Simulation summary

Compound & Symmetry & System & Theory & Remark & Top optical phonon [cm-1] & lab value \\
\hline
HfPtSSe$_{3}$ & P3m1, #156 & pressure: 1.5 GPa & r2SCAN+D3(BJ) & without LO-TO splitting & 311 & - \\
Pb$_{3}$Sn$_{2}$Se$_{2}$Te$_{3}$ & Imm2, #44 & - & GGA-PBEsol & without LO-TO splitting & 135 & - \\
ScYN2 & P4/nmm & - & PET-OMAD-S (machine-learned potential) & without LO-TO splitting & 623 & - \\
MgPd$_{3}$Ag$_{2}$ & P-3m1, #164 & - & EAM (force field) & without LO-TO splitting & 334 & - \\
MgAg$_{2}$SnSe$_{4}$ & I-42m, #121 & - & MACE-MPA-0 (machine-learned potential) & without LO-TO splitting & 243 & - \\
O3-NaCoO2 & R-3m & +2% biaxial strain in the (0001) plane & GGA-PBEsol & without LO-TO splitting & 559 & unstrained NaCoO2 (alpha, three-layer hexagonal cell, R-3m): highest zone-centre phonon 586.4 cm⁻¹ (powder, 300 K, Raman) \\
N$_{2}$S$_{3}$O$_{2}$ & C2/c, #15 & pressure: 2 GPa & r2SCAN+D3(BJ) & without LO-TO splitting & 1207 & - \\
Nb$_{3}$TiMo$_{4}$ & P4/mmm, #123 & - & HSEsol & without LO-TO splitting & 290 & - \\
Ga$_{5}$P$_{2}$As$_{2}$Sb & R3m, #160 & pressure: 6 GPa & GFN1-xTB (tight binding) & without LO-TO splitting & 377 & - \\
NiRh$_{4}$Al$_{5}$ & P4/m, #83 & - & MACE-MPA-0 (machine-learned potential) & without LO-TO splitting & 346 & - \\
KAlSnO4 & I-4 & - & LDA & doubtful: it relaxed to a cell whose proportions differ from the given one's by over 8%; without LO-TO splitting & 786 & - \\
tetragonal ordered CdS$_{0.25}$Se$_{0.25}$Te$_{0.5}$ & P-42m & - & LDA & without LO-TO splitting & 252 & - \\